Computed values

| Compound | Space group | Case | Functional | Computed band gap [eV] | expt. |
|---|---|---|---|---|---|
| La7 Tl1 | Fm3̄m | - | mBEEF | 0.0 | - |
| In3GaSe6 | R3 | - | DFT (LDA) | 0.0 | - |
| V5 W3 | Cmmm | cell parameters taken from Ta₅W₃ | hybrid DFT (HSE06) | 0.0 | - |
| Ba2GaNbO6 | Fm-3m | +3% biaxial strain in the (111) plane | hybrid DFT (HSE06) | 4.5 | - |
| HfTeSe4 | C2/m | - | rVV10 | 0.5 | - |
| Cd2 Mg1 S1 Se2 | Immm | - | hybrid DFT (HSE06) | 1.1 | - |
| Rb2ZrCl6 | R-3 | +2.4% biaxial strain in the (11-20) plane | r2SCAN+D3(BJ) | 4.0 | - |
| Cs4 Li4 Po1 Te3 | I4mm | - | DD-r2SCANH | 3.7 | - |
| C1 Mo2 Zr1 | P6₃/mmc | - | optB88-vdW | 0.0 | - |
| InNiF6 | R-3 | +1.5% uniaxial strain along [0001] | DFT (r2SCAN) | 0.9 | - |
| B2 Ga3 N1 P4 | R3m | - | HISS | 0.9 | - |
| Au1 Cu1 Ge2 La1 | I4̄m2 | - | optB88-vdW | 0.0 | - |
| Cu1 La2 Li1 O2 Se2 | P4̄m2 | - | hybrid DFT (HSE06) | 3.1 | - |
| ordered Sn₀.₁₂₅Ge₀.₈₇₅ | I4̄2m | - | hybrid DFT (HSE06) | 0.0 | Sn0.125Ge0.875 (alloy, Fd-3m): band gap 0.44 eV (film, 295 K, micro-photoluminescence peak of the direct band-edge emission) |
| lutetium sesquioxide | Pnma | cell parameters taken from Y₂O₃ | DFT (r2SCAN) | 3.6 | unstrained Lu2O3 (cubic, Ia-3): band gap 5.8 eV |
| Hf1 Pt2 Se5 Te1 | P3m1 | (0001)-plane biaxial strain: -2.4% | r2SCAN+rVV10 | 0.2 | - |